B2 ScCu (Pm-3m) / PET-OMAD-S (machine-learned potential) / cell volume per atom 17 A^3/atom; vs observed: volume 17.26 Å³/atom (diffraction)
AlBP2 (P3m1) / GGA-PBEsol / compression modulus 108 GPa